First-principles data

With PBEsol, we obtain for orthorhombic NbO<sub>6</sub>PbSnZr (Imm2) (uniaxial strain ∥ [100]: +3%, transverse dimensions constant) an average DOS within approximately ±0.2 eV of the Fermi level of 0.280 states/eV per atom, a strain energy of 6.642 meV atom⁻¹ and a stress along the uniaxial loading direction (positive for tension) of 5.405 GPa.
With PBEsol, we obtain for Ti3InO6 (R3) an average DOS within approximately ±0.2 eV of the Fermi level of 0.548 states/eV per atom, a spin polarization near E<sub>F</sub> of 42.58 % and a maximum local spin moment of 0.802 μ_B.
With LDA, we obtain for hexagonal AuNiO<sub>2</sub> (P6<sub>3</sub>/mmc) (+1.5% axial strain in the [1-100] direction) an average DOS within approximately ±0.2 eV of the Fermi level of 0.615 states/eV per atom, a spin polarization near E<sub>F</sub> of 39.51 % and a maximum local spin moment of 0.401 μ_B.
With PBE, we obtain for HfTa2Nb2Si5 (R3m) an average DOS within approximately ±0.2 eV of the Fermi level of 0.550 states/eV per atom.
With GFN1-xTB (tight binding), we obtain for trigonal C<sub>3</sub>GeSi<sub>4</sub> (P3m1) (P = 3 GPa) an average DOS within approximately ±0.2 eV of the Fermi level of 0.203 states/eV per atom.
With LDA, we obtain for InTe (Fm-3m) (at 4 GPa) an average DOS within approximately ±0.2 eV of the Fermi level of 0.408 states/eV per atom.
With rev-vdW-DF2, we obtain for Zr2SiN3 (P-3m1) (remark: doubtful: the average over energy may be far from the value at the Fermi level itself, and can even change the other way) an average DOS within approximately ±0.2 eV of the Fermi level of 0.352 states/eV per atom.
With r2SCAN, we obtain for cubic AuZn (Pm-3m) (lattice parameters set to CuZn values) an average DOS within approximately ±0.2 eV of the Fermi level of 0.196 states/eV per atom and an average Fermi velocity of 15.91 10⁵ m/s.
Calculations on CuAl2-type NiTa<sub>2</sub> with PBE yield an average DOS within approximately ±0.2 eV of the Fermi level of 1.000 states/eV per atom.
With PBE, we obtain for rhombohedral HgPbTe<sub>2</sub> (R-3m) an average DOS within approximately ±0.2 eV of the Fermi level of 0.360 states/eV per atom and an average Fermi velocity of 6.250 10⁵ m/s.
Calculations on WC-type MoN (-2% axial strain in the [1-100] direction) with PBE yield an average DOS within approximately ±0.2 eV of the Fermi level of 0.554 states/eV per atom, an average Fermi velocity of 6.233 10⁵ m/s, a strain energy of 6.988 meV atom⁻¹ and a stress along the uniaxial loading direction (positive for tension) of -10.90 GPa.
With PBE, we obtain for trigonal CGe<sub>2</sub>SnTi<sub>2</sub> (P3m1) (lattice parameters set to SnSi<sub>2</sub>CGe<sub>2</sub> values) an average DOS within approximately ±0.2 eV of the Fermi level of 0.586 states/eV per atom.
Calculations on orthorhombic AlTa (Cmmm) with r2SCAN yield an average DOS within approximately ±0.2 eV of the Fermi level of 0.352 states/eV per atom and an average Fermi velocity of 6.086 10⁵ m/s.
Calculations on Al4As3 (R-3m) with r2SCAN yield an average DOS within approximately ±0.2 eV of the Fermi level of 0.234 states/eV per atom.
With LAK, we obtain for rhombohedral N<sub>2</sub>NbTi (R-3m) an average DOS within approximately ±0.2 eV of the Fermi level of 0.415 states/eV per atom and an average Fermi velocity of 7.251 10⁵ m/s.
Experiment gives NW (phase not stated) a Young's modulus of 390 GPa (single crystal). With r2SCAN, we obtain for δ-NW (P-6m2) an average DOS within approximately ±0.2 eV of the Fermi level of 0.491 states/eV per atom, an average Fermi velocity of 7.316 10⁵ m/s, a Hill-averaged shear modulus G<sub>H</sub> of 182.4 GPa, a Young's modulus (Voigt–Reuss–Hill average) of 475.1 GPa, an elastic constant C<sub>11</sub> of 685.0 GPa and an elastic constant C<sub>12</sub> of 194.8 GPa.
With PBEsol, we obtain for tetragonal AsBaMnP (I4/mmm) (under biaxial strain of +1.6% in the (110) plane, other dimensions fixed) (remark: doubtful) an average DOS within approximately ±0.2 eV of the Fermi level of 0.363 states/eV per atom and a strain energy of 4.913 meV atom⁻¹.
When FeO6Pb2Ta (alloy, R3m) is measured, the ordered moment is 3.08 μB (for Fe, 10 K, neutron powder diffraction). Calculations on tetragonal FeO<sub>6</sub>Pb<sub>2</sub>Ta (P4/mmm) with PBE (remark: not the ground state) yield an average DOS within approximately ±0.2 eV of the Fermi level of 0.268 states/eV per atom, a spin polarization near E<sub>F</sub> of -51.85 % and a maximum local spin moment of 3.486 μ_B.
With LDA, we obtain for rhombohedral Ni<sub>3</sub>PtSi<sub>4</sub> (R3) an average DOS within approximately ±0.2 eV of the Fermi level of 0.370 states/eV per atom.
Calculations on tetragonal Al<sub>2</sub>IrRh (P4/mmm) with PBEsol yield an average DOS within approximately ±0.2 eV of the Fermi level of 0.273 states/eV per atom, an average Fermi velocity of 4.479 10⁵ m/s, a Hill-averaged shear modulus G<sub>H</sub> of 106.0 GPa, a Young's modulus (Voigt–Reuss–Hill average) of 275.7 GPa, an elastic constant C<sub>11</sub> of 338.2 GPa and an elastic constant C<sub>12</sub> of 173.6 GPa.
With PBE, we obtain for tetragonal Ba<sub>2</sub>O<sub>6</sub>RuZr (I4/mmm) (lattice parameters set to Sr<sub>2</sub>ZrRuO<sub>6</sub> values) an average DOS within approximately ±0.2 eV of the Fermi level of 0.248 states/eV per atom, a spin polarization near E<sub>F</sub> of -94.82 % and a maximum local spin moment of 1.380 μ_B.
With WC, we obtain for monoclinic C<sub>4</sub>NbTa<sub>4</sub>V (C2/m) an average DOS within approximately ±0.2 eV of the Fermi level of 0.374 states/eV per atom.
Calculations on monoclinic C<sub>5</sub>NbTa<sub>2</sub>V<sub>2</sub> (Cm) (+3.6% shear, axes [100] and [010]) with PBE yield an average DOS within approximately ±0.2 eV of the Fermi level of 0.375 states/eV per atom, a strain energy of 10.36 meV atom⁻¹ and a shear stress σ<sub>s</sub> of 8.668 GPa.
Calculations on Ti3NbSi2Ge2 (Pmmm) (at 16 GPa) with r2SCAN+rVV10 yield an average DOS within approximately ±0.2 eV of the Fermi level of 0.512 states/eV per atom.